Computed values

rhombohedral ordered In₀.₅Al₀.₅P (R-3m) by DFT-LDA -> volume 18 Å³ per atom
delafossite ScCuO₂ (R-3m), at 6 GPa by DFT (PBEsol) -> volume 12 Å³ per atom [measured: ScCuO2 (R-3m) at ambient pressure: volume = 12.75 Å³/atom (diffraction)]
trigonal TiS₂ (P-3m1) by DFT-LDA (remark: without LO-TO splitting) -> top optical phonon 389 cm⁻¹
α-MgH₂ (P4₂/mnm) by HSE06@PBE -> theoretical smallest direct gap 5.815 eV
tetragonal CuPbTe₂ (P4/mmm) by r2SCAN meta-GGA (remark: doubtful) -> mean Fermi velocity 5.240 10⁵ m/s
cubic MnK₂F₆ (Fm-3m) by r2SCAN meta-GGA -> volume 15 Å³ per atom
zinc-blende AlP by GW (G₀W₀@PBE) -> theoretical band gap 2.4 eV [measured: band gap = 2.45 eV (300 K)]
monoclinic Ti₂Ta₄N₃ (C2/m) by LDA (VWN) -> density of states within about 0.2 eV of the Fermi level 0.319 states/eV per atom
rhombohedral ordered Mg₀.₄Zn₀.₆O (R3m) by rigid-ion Morse (force field) -> shear modulus (Hill average) 34.54 GPa, Young's modulus (Hill average) 95.66 GPa, elastic constant C11 207.4 GPa, elastic constant C12 112.8 GPa, elastic constant C13 95.46 GPa, elastic constant C33 224.3 GPa
Cs2Ni4O7 (P-31m) by PBE+U -> energy of formation -0.9 eV per atom
MgZnO2 (Pm), +0.5% biaxial strain in the (001) plane by DFT (PBE) -> energy relative to the unstrained cell 0.450 meV/atom, mean in-plane stress, positive in tension 1.677 GPa
monoclinic SnCoAg₂O₄ (C2/m), ferromagnetic configuration by DFT-LDA (remark: doubtful) -> density of states within about 0.4 eV of the Fermi level 0.519 states/eV per atom, spin polarisation near the Fermi level -79.10 %
monoclinic Ag₅In₃O₄ (C2/m) by DFT (PBEsol) -> lattice constant a 10.49 Å, lattice constant b 6.241 Å, lattice constant c 7.597 Å, density 7.117 g/cm³, mean distance to the nearest neighbour 2.280 Å, β of the conventional cell 117.2 °
orthorhombic AlBAs₂ (I2₁2₁2₁), -2% axial strain in the [001] direction by DFT (PBEsol) -> mean electron mass 0.34 electron masses
monoclinic ordered Y₃Sc₀.₅In₀.₅N₄ (C2/m) by PET-OMat-S (machine-learned potential) -> volume 14 Å³ per atom
tetragonal NbFeBa₂O₆ (P4/mmm), ε_biax = -0.75% in the (001) plane by DFT (PBE) -> net moment 0.4 μB per atom
rhombohedral Al₄C₂Ge (R3m), at 16 GPa by DFT-LDA -> lattice constant a 3.102 Å, lattice constant c 31.03 Å, density 3.942 g/cm³, mean distance to the nearest neighbour 2.026 Å, shortest distance from Ge to its first shell of neighbours 2.397 Å, longest distance from Ge to its first shell of neighbours 2.397 Å
MoO2, sheet by DFT (PBE) -> ionization potential 6.8 eV
orthorhombic ScLiSTe (Pmm2), -3% equibiaxial strain in (001), other strain components zero by r2SCAN0 (remark: doubtful: the step to a band edge, which was taken from another method's bands, may not hold here) -> theoretical smallest direct gap 1.584 eV
tetragonal ordered PbHf₀.₅Zr₀.₅O₃ (P4/mmm) by DFT (PBEsol) (remark: doubtful) -> mean electron mass 0.26 electron masses
orthorhombic ordered NaBiS₁.₅Se₀.₅ (Imm2), -0.8% axial strain in the [001] direction by DFT-LDA -> volume 23 Å³ per atom
rhombohedral LiHV₂O₆ (R3) by DFT (PBE) -> theoretical smallest direct gap 2.435 eV
rhombohedral Cr₃TaSi₄ (R3) by r2SCAN meta-GGA -> volume 13 Å³ per atom
orthorhombic SnPb (F222), ε_biax = -0.5% in the (100) plane by DFT (PBEsol) -> lattice constant a 3.216 Å, lattice constant b 8.408 Å, lattice constant c 42.78 Å, density 9.357 g/cm³, mean distance to the nearest neighbour 3.081 Å, shortest distance from Pb to its first shell of neighbours 3.087 Å
hexagonal AlB₃As₄ (P-6m2) by HSE06 hybrid DFT -> theoretical band gap 0.0 eV
α-Sr2VO4 (I4/mmm) by DFT (PBEsol) -> lattice constant a 3.783 Å, lattice constant c 12.60 Å, density 5.347 g/cm³, mean distance to the nearest neighbour 2.085 Å [measured: a = 3.837, c = 12.569 Å (single crystal, single-crystal diffraction)]
trigonal GeSi₁₁ (P3m1) by DFT (PBEsol) -> hole mass (harmonic mean over directions) 0.209 m_e, shear modulus (Hill average) 60.81 GPa, Young's modulus (Hill average) 149.4 GPa, elastic constant C11 180.3 GPa, elastic constant C12 52.12 GPa
tetragonal BiMgCaF (P4/nmm) by r2SCAN meta-GGA -> energy of formation -1.9 eV per atom
rhombohedral ordered LiTa₀.₅Nb₀.₅Se₃ (R3) by PW91 -> volume 22 Å³ per atom
hexagonal PtSi (P6₃/mmc) by DFT (PBEsol) (remark: doubtful: it includes the strain energy of another functional's geometry) -> energy of formation -0.6 eV per atom [measured: PtSi (Pnma): formation enthalpy = -120 kJ/mol (298.15 K)]
orthorhombic ordered Sn₀.₂₅Ge₀.₂₅Si₀.₅O₂ (Cmm2), ε_biax = -3% in the (001) plane by MACE-MPA-0 (machine-learned potential) -> energy relative to the unstrained cell 23.10 meV/atom, mean in-plane stress, positive in tension -13.85 GPa
monoclinic ordered Sn₀.₅Ge₀.₂₅Si₀.₂₅O₂ (P2/m), ε_biax = +4.5% in the (001) plane by rigid-ion Morse (force field) -> energy relative to the unstrained cell 47.79 meV/atom, mean in-plane stress, positive in tension 15.53 GPa